ordered MoS1.75Se0.25 [Pm], (001) in-plane biaxial strain of -4.5% | PBE+D3(BJ) | volume 16 Å^3/atom
Ti-W-Ru-Ni compound TiWRu3Ni3 [Pmm2] | PBEsol | volume 13 Å^3/atom
calcium metastannate (CaSnO3) [R-3], 6 GPa | PET-MAD-S 1.6 (machine-learned potential) | volume 13 Å^3/atom; vs experiment: CaSnO3 (R-3) at ambient pressure: volume 13.29 Å³/atom (diffraction)
HfSi2C3 [Cmc21] | PET-OMAD-S (machine-learned potential) | volume 12 Å^3/atom
GeTeZr [P4/nmm], +1.2% uniaxial deformation along [001] | LDA | volume 21 Å^3/atom; vs experiment: unstrained GeTeZr (P4/nmm): volume 21.42 Å³/atom (diffraction)
potassium lanthanum ruthenium sulfide (KLaRu2S6) [P4/mmm] | MACE-MPA-0 (machine-learned potential) | volume 21 Å^3/atom
ordered Zr0.25Ti0.75Si [Pmmm] | r2SCAN | volume 15 Å^3/atom
Ta-Ni-Al compound TaNiAl2 [I4/mmm], 1.5 GPa | PET-OMAD-S (machine-learned potential) (remark: doubtful: it relaxed to a cell whose proportions differ from the given one's by over 8%) | volume 15 Å^3/atom
ordered BaZr0.5Ti0.5O3 [Fm-3m], +3% uniaxial deformation along [001] | LDA | volume 13 Å^3/atom
FeCoSi4 [Imma] | MACE-MPA-0 (machine-learned potential) | volume 13 Å^3/atom
cadmium copper sulfide (CdCu3S4) [P3m1] | LDA | volume 18 Å^3/atom
AsSbSe2Te [R3m] | LDA | volume 25 Å^3/atom
CdLiO4P [I-4] | MACE-MPA-0 (machine-learned potential) | volume 14 Å^3/atom; vs experiment: CdLiO4P (Pna21): volume 11.54 Å³/atom (diffraction)
Li-Zn-Sn compound LiZnSn2 [P-3m1] | PBEsol | volume 22 Å^3/atom
Co2PtCu4 [R3m], -3.6% biaxial strain in the (0001) plane | MACE-MPA-0 (machine-learned potential) | volume 12 Å^3/atom
GeO3Sn [Pm-3m] | PBEsol | volume 13 Å^3/atom
Cu4InGa3O8 [P-3m1] | MACE-MPA-0 (machine-learned potential) | volume 12 Å^3/atom
molybdenum niobium sulfide (MoNbS4) [P-6m2], (0001) in-plane biaxial strain of +2.4% | GFN1-xTB (tight binding) | volume 18 Å^3/atom
GaAlSb2 [R3m], +1.5% biaxial strain in the (0001) plane | PBE | volume 31 Å^3/atom
ordered Mg0.75Zn0.25O [P3m1], (11-20) in-plane biaxial strain of -3% | rigid-ion Morse (force field) | volume 12 Å^3/atom
beryllium manganese scandium silicide (Be2MnScSi2) [P-3m1], 4 GPa | SevenNet-0 (machine-learned potential) (remark: doubtful: it relaxed to a cell whose proportions differ from the given one's by over 8%) | volume 12 Å^3/atom
ordered Hf0.5Ti0.5S2 [P-3m1], (0001) in-plane biaxial strain of -1% | rev-vdW-DF2 | volume 20 Å^3/atom
K-Au-Bi compound K3Au3Bi2 [P-6m2] | PET-OMat-S (machine-learned potential) | volume 32 Å^3/atom
InAlP2 [P-4m2], -1% uniaxial strain along [001] | r2SCAN | volume 23 Å^3/atom
Cd4S2SeTe [Pm] | Stillinger-Weber (force field) | volume 28 Å^3/atom
niobium tungsten molybdenum sulfide (NbW2MoS8) [Pmm2], (010) in-plane biaxial strain of +1% | GFN1-xTB (tight binding) | volume 17 Å^3/atom
HfSiO4 [F-43m] | RPBE | volume 24 Å^3/atom; vs experiment: HfSiO4 (I41/amd): volume 10.73 Å³/atom (diffraction)
titanium vanadium oxide (TiVO4) [Cmmm] | MACE-MPA-0 (machine-learned potential) | volume 11 Å^3/atom
calcium titanium chloride (CaTiCl5) [C2/c] | PBEsol | volume 26 Å^3/atom
PbMoCSn [Pmm2] | PBE | volume 22 Å^3/atom
double perovskite Ba2CoMoO6, 5 GPa | vdW-DF2 | volume 14 Å^3/atom; vs experiment: Ba2CoMoO6 (Fm-3m) at ambient pressure: volume 13.22 Å³/atom (diffraction)
SSeTe4Zn6 [C222] | PET-MAD-S 1.6+D3(BJ) (machine-learned potential) | volume 25 Å^3/atom